DFT results

At the DFT-r2SCAN level, BNbO4 (F-43m, cubic) shows an average volume per atom of 18.3 Å³/atom. When BNbO4 (I41/amd) is measured, the volume is 8.81 Å³/atom (diffraction).
At the DFT-PBEsol level, CsF6Os (R-3, rhombohedral) (uniaxial strain ε = -1.5% along [1-100]) shows a magnetic moment of 0.38 μB per atom.
At the DFT-PBEsol level, BrF2Rb (P63/mmc, hexagonal) (strained +2.25% in shear between [0001] and [1-100]) shows an energy relative to the unstrained structure of -0.039 meV per atom and a tangential stress of -0.020 GPa.
At the SevenNet-0 (machine-learned potential) level, Fe6GeZn (P4/mmm, tetragonal) (-0.8% equibiaxial strain in (001)) shows an average volume per atom of 12.2 Å³/atom.
At the WC level, Ti3N (P6322) shows a minimum optical phonon frequency ω_min at the Γ point (imaginary modes negative) of 125.4 cm-1.
According to PBEsol+D3(BJ), AsS2 (C2/m, monoclinic) has an average volume per atom of 18.6 Å³/atom.
According to DFT-r2SCAN, KCdSbBr5Cl (P1) has an average volume per atom of 35.0 Å³/atom.
According to DFT (LDA), CuNiRu2 (P4mm, tetragonal) (at the lattice parameters of Ru2PtNi) has an electronic DOS in a window of about ±0.2 eV centered on the Fermi energy of 1.163 states/eV per atom and an average electron speed at the Fermi level of 3.285 10⁵ m/s.